Crystal & Symmetry & System & Method & Remark & Result & lab value \\
\hline
arsenopyrite-type FeAsSe & - & - & HSE06 & - & computed E$_{g}$^dir 1.79 eV & band gap = 0.6 eV (Arrhenius slope of resistivity) \\
Na$_{2}$MgSi & P6$_{3}$/mmc, #194 & temperature: 300 & Boltzmann equation in PET-MAD, on a structure that the potential relaxed and DFT didn't & - & relative weight of the Wigner coherence term in κ$_{lat}$ at 300 K (BTE with an ML interatomic potential) 6.22 %; relative contribution of four-phonon processes to the scattering of heat-carrying modes at 300 K, from the Boltzmann transport equation with a machine-learned potential 8.8 %; Λ at κ$_{cum}$/κ$_{L}$ = 0.5 (MLP-based phonon BTE, 300 K) 19.9 nm; BTE-calculated a-axis lattice thermal conductivity κ$_{L}$ at T = 300 K using a machine learning potential (MLP) 4.21 W m⁻¹ K⁻¹; lattice contribution to the thermal conductivity along b at 300 K (Boltzmann transport, ML interatomic potential) 4.21 W m⁻¹ K⁻¹; phonon thermal conductivity along the c axis at 300 K from the BTE with an ML potential 3.14 W m⁻¹ K⁻¹ & - \\
germanium monophosphide & R3m, #160 & - & HSE06 with spin-orbit coupling where it matters, averaged at 300 K, over all directions & - & average hole effective mass (HSE06) 0.33 mₑ & - \\
Hf$_{2}$CN & R-3m, #166 & - & r2SCAN, for the best-conducting or the mean polarisation & above a zero of ε1 at 2.31 eV that is too damped to count & ħω_p of the lowest plasmon (most conductive polarisation or polarisation average) 22.18 eV & - \\
MgPt$_{2}$Be$_{2}$ & P4$_{2}$/mnm, #136 & - & PBEsol & - & V/N 12.2 Å³ per atom & - \\
Mg$_{3}$VO$_{4}$ & Cmmm, #65 & temperature: 300, grain: 20 & r2SCAN+U & without scattering by spins & maximum directional κ$_{L}$ at 300 K from the r2SCAN+U phonon Boltzmann transport equation 34.76 W m⁻¹ K⁻¹; average lattice thermal conductivity of the isotopically pure crystal at 300 K (BTE, r2SCAN+U) 32.91 W m⁻¹ K⁻¹; r2SCAN+U phonon thermal conductivity in the a direction at 300 K from Boltzmann transport theory 27.68 W m⁻¹ K⁻¹; lattice thermal conductivity along the b axis at 300 K (BTE, r2SCAN+U) 30.82 W m⁻¹ K⁻¹; κ$_{ph}$ ∥ c (300 K, BTE, r2SCAN with Hubbard U) 34.76 W m⁻¹ K⁻¹ & - \\
silver tantalate & R-3c, #167 & - & HSE06 & - & computed band gap 3.44 eV & - \\
VOF & Pnma & temperature: 300 & Boltzmann equation in PET-OMat, on a structure that the potential relaxed and DFT didn't & - & relative weight of the Wigner coherence term in κ$_{lat}$ at 300 K (BTE with an ML interatomic potential) 7.80 %; relative contribution of four-phonon processes to the scattering of heat-carrying modes at 300 K, from the Boltzmann transport equation with a machine-learned potential 5.8 %; Λ at κ$_{cum}$/κ$_{L}$ = 0.5 (MLP-based phonon BTE, 300 K) 16.2 nm; BTE-calculated a-axis lattice thermal conductivity κ$_{L}$ at T = 300 K using a machine learning potential (MLP) 5.72 W m⁻¹ K⁻¹; lattice contribution to the thermal conductivity along b at 300 K (Boltzmann transport, ML interatomic potential) 16.71 W m⁻¹ K⁻¹; phonon thermal conductivity along the c axis at 300 K from the BTE with an ML potential 6.04 W m⁻¹ K⁻¹ & - \\
TiV$_{3}$O$_{8}$ & P1, #1 & - & Boltzmann equation in r2SCAN+U & without scattering by spins & κ$_{lat}$ anisotropy ratio (max/min) at 300 K from BTE calculations using r2SCAN with a Hubbard U correction 1.31; lattice thermal conductivity along the least conductive direction at 300 K (BTE, r2SCAN+U) 6.25 W m⁻¹ K⁻¹; directionally averaged κ$_{L}$ at 300 K (BTE, r2SCAN+U) 7.05 W m⁻¹ K⁻¹; average κ$_{lat}$ (r2SCAN+U, 300 K, grain size 50 nm) 4.2 W m⁻¹ K⁻¹ & - \\
Na6Cu3Ti2SnO12 & C2/m & - & r2SCAN+U & - & E$_{f}$ -2.00 eV/atom & - \\
CaCdZnSb$_{2}$ & P3m1, #156 & - & r2SCAN & - & computed band gap 0.28 eV & - \\
Zr$_{2}$NbBeB$_{5}$ & P3m1, #156 & - & r2SCAN & - & E$_{f}$ -0.92 eV/atom & - \\
intermetallic MoZnGa₃ & R3̄m, rhombohedral & (213̄1) surface & r2SCAN & - & surface energy 0.76 J m⁻² & - \\
AgZn$_{2}$Al & Pmm2, #25 & - & r2SCAN & - & bulk modulus B 97 GPa & - \\
Sc$_{2}$MoO$_{6}$ & P2/c, #13 & - & r2SCAN+U & - & rigidity modulus 75 GPa; modulus of elasticity 199 GPa & - \\
BaSi(PO4)2 & C2/m & - & HSE06 & - & computed band gap 7.40 eV & - \\